Mg4IrAu3 (P4/mmm)
functional: r2SCAN
Drude plasma frequency: 6.41 eV
rms electron group velocity at EF: 10.3 ×10⁵ m/s
λ × ρ0: 12.9 ×10⁻¹⁶ Ω m²
ωp,min: 6.23 eV
maximum plasma energy ħω_p: 6.50 eV
ρλ product along the best axis: 12.6 ×10⁻¹⁶ Ω m²

PuBr2 (#186)
functional: HSE06
calculated band gap: 0.00 eV

Ge2SeS3 (#8)
functional: r²SCAN+rVV10
me* (DOS): 0.60 m_0
NC (300 K): 1.2e+19 cm^-3
energy difference between the first and second conduction bands: 1.82 eV
hole effective mass mp*: 2.1 m_0
hole density-of-states effective mass: 3.4 m_0
effective density of states at the valence band edge at 300 K: 1.6e+20 cm^-3

YPt2Zn2 (#11)
functional: r2SCAN
width of the hyperbolic region: 0.00 eV
mean imaginary part of the interband dielectric function from 800 to 2500 nm: 40

K3YOs2O9 (P-3m1)
functional: r2SCAN
D(EF): 0.27 per eV per atom

TiPd3Sn (Cmcm)
functional: r2SCAN
resistivity–mean free path product along the worst axis: 76.4 ×10⁻¹⁶ Ω m²

C8H12Cl2CuN6 (#14)
functional: r²SCAN+rVV10 shifted to the HSE06 gap
static refractive index n(0): 1.65
high-frequency dielectric constant: 2.73
index of refraction n for 589 nm light: 1.67
Δn(λ → ∞): 0.160
double refraction for 589 nm light: 0.172
Abbe's number: 42

MgCdSe2 (#156)
functional: r²SCAN+rVV10
principal EFG component Vzz at the Mg site: 1.33 ×10²¹ V/m²
EFG asymmetry (Mg): 0.00
unsigned quadrupole coupling constant (QCC) of Mg: 6.41 MHz
highest ν_NQR(Mg): 1.92 MHz
principal EFG component Vzz at the Cd site: -8.79 ×10²¹ V/m²
EFG asymmetry (Cd): 0.00

LiAlCr4S8 (F-43m)
functional: r2SCAN
E_above_hull: 0.0 meV per atom
cohesive energy: 4.24 eV per atom
crystal density: 3.30 g/cc

α-La2W2O9
functional: GW (G0W0 from r²SCAN)
calculated band gap: 4.93 eV

CuMg6CoO8 (#123)
functional: r2SCAN
site-averaged Co spin moment (incl. induced contributions): 2.01 μ_B

Bi2CuPtO6 (#14)
functional: r²SCAN+U
ΔHf: -1.04 eV per atom

UNp4S10 (#87)
functional: r2SCAN
me* (DOS): 7.1 m_0
NC (300 K): 4.8e+20 cm^-3
energy of the next same-spin conduction band above the lowest conduction band: 0.01 eV
energy separation to the opposite-spin conduction band minimum: 0.96 eV
hole effective mass mp*: 6.8 m_0
hole density-of-states effective mass: 10 m_0

YZrBi (#129)
functional: r²SCAN+rVV10
CIELAB lightness: 70
CIELAB a*: -2
CIE b*: -2
CIELAB chroma: 3

Zn3AsP (#11)
functional: r2SCAN
energy offset between the first and second valence bands: 0.30 eV

L21 LuCu2In
functional: r2SCAN
V/N: 17.1 Å^3/atom
experiment: volume 17.24 Å³/atom (diffraction)

B18H16S2 (#14)
functional: r²SCAN+rVV10
CBM effective mass: 5.40 m_0

RbZnI3 (#36)
functional: HSE06
calculated band gap: 4.06 eV

ScCm(BO3)2 (#148)
functional: r2SCAN
distance between the nearest boron and oxygen atoms: 1.38 Å
distance between the nearest scandium and oxygen atoms: 2.11 Å
dNN(Cm–O): 2.39 Å

Tl3CoBr6 (#36)
functional: r²SCAN+U+rVV10
magnetization: 0.081 T
DOS spin polarization at EF: 5 %

Mg2InGe (P21/m)
functional: r2SCAN
ΔHf: -0.12 eV per atom

Tl3U2PuSe6 (C2/m)
functional: r²SCAN+rVV10
average QTAIM atomic volume of Tl: 31.2 Å³
average QTAIM atomic volume of U: 22.4 Å³
average QTAIM atomic volume of Pu: 22.2 Å³
average QTAIM atomic volume of Se: 33.1 Å³

NbSn (#63)
functional: r2SCAN
distance between the nearest niobium and tin atoms: 2.82 Å

Sc4Mg3Ag (#123)
functional: r2SCAN
average QTAIM atomic volume of Sc: 16.6 Å³
average QTAIM atomic volume of Mg: 26.4 Å³
average QTAIM atomic volume of Ag: 33.3 Å³